Simulation summary

crystal	space group	system	method	remark	result	experiment
Ba₄Hf₃O₁₀	#139	-	HSE	-	calculated direct band gap 5.320 eV	-
CdBi₂O₄	#12	-	PBEsol+D3(BJ)	-	hole conductivity effective mass (directional harmonic mean) 0.882 m0	-
ordered Ga₀.₂Al₀.₈Sb₀.₄As₀.₆	#119	-	GGA-PBEsol	-	volume 25 A^3/atom	-
Co5Ga6	Immm	-2% uniaxial strain along [100]	PET-OMat-S (machine-learned potential)	-	E_strain 3.210 meV atom⁻¹; uniaxial normal stress (compression negative) -4.039 GPa	-
FePt₅	#12	+2% biaxial strain in the (100) plane, other dimensions held	PBEsol+DMFT	-	long-time d-shell moment in the paramagnet (maximum over sites) 2.906 μB; maximum instantaneous local moment of a d shell 3.039 μB	-
NaSr₂Fe₂N₃	#15	-3% uniaxial strain along [100]	HSE	-	net magnetic moment μ 0.0 μB/atom	-
Pb₃CdSnTe₅	#160	-0.8% biaxial strain in the (0001) plane	GGA-PBEsol	-	calculated direct band gap 0.485 eV	-
zinc-blende BeS	F-43m	+0.75% biaxial strain in the (111) plane	r²SCAN	-	calculated energy band gap 3.6 eV	unstrained BeS (F-43m): band gap 5.5 eV
ScAgTiSe₄	#74	-	vdW-DF-cx	doubtful: it includes the strain energy of another functional's geometry	E_form -1.1 eV/atom	-
Nb₅CrC₃N₃	#156	-	PET-OMat-S (machine-learned potential)	-	C44 142.5 GPa; Poisson's ratio (Hill) 0.263; longitudinal acoustic velocity (polycrystalline average) 8.240 km/s; polycrystalline transverse sound velocity 4.674 km/s; elastic Debye temperature θ_D 697.9 K	-
RuN3O3Cl	P63mc	-	mTASK	-	hole conductivity effective mass (directional harmonic mean) 2.586 m0	-
Hf₃Sn₂O₁₀	#166	-	r²SCAN	-	D_calc 9.603 g cm⁻³; mean nearest-neighbour distance 2.175 Å; a 3.535 Å; cell parameter along the c axis 44.72 Å; mean Sn-site bond distance (CN = 8) 2.196 Å	-
Mo₅Cr	#12	-	OFR2	doubtful: it includes the strain energy of another functional's geometry	E_form 0.1 eV/atom	-
C16H20S2	P-1	-	r2SCAN+rVV10	-	volume 9 A^3/atom	-
LaSc6AlN8	C2/m	-	PET-OMAD-S (machine-learned potential)	-	lowest zone-center optical phonon frequency (negative if imaginary) -240.2 cm⁻¹	-
Be2HgZn2Se5	R3m	-	PET-OMat-S (machine-learned potential)	-	volume 22 A^3/atom	-
Zr₂IrCo	#123	-	GGA-PBEsol	-	D_calc 10.80 g cm⁻³; mean nearest-neighbour distance 2.789 Å; a 4.479 Å; cell parameter along the c axis 3.324 Å; mean Zr-site bond distance (CN = 8) 2.789 Å	-
K₂MgCoH₆	#164	at 2.5 GPa	GGA-PBEsol	-	mean density of states in a window of roughly ±0.2 eV centred on E_F 0.280 states/eV per atom	-
Fe2NiSn	P4/mmm	-	HSE	without LO-TO splitting	ω_max(Γ) 251 cm⁻¹	-
Co₃Pd₂Ge₃	#156	-	r2SCAN+rVV10	doubtful	volume 13 A^3/atom	-
BSF	Amm2	-	rev-vdW-DF2	-	E_form -1.5 eV/atom	-
HfNb₆C₂N₅	#44	at 16 GPa	r2SCAN+D3(BJ)	-	mean density of states in a window of roughly ±0.4 eV centred on E_F 0.380 states/eV per atom	-
Pt8SeS7	P1	-0.8% uniaxial strain along [010]	HSE	-	d_max from S to its first coordination shell 2.370 Å; avg. transverse strain ε_T 0.276 %	-
ZnSe	R3m	-	optB88-vdW	-	volume 23 A^3/atom	ZnSe (F-43m): volume 22.55 Å³/atom (diffraction)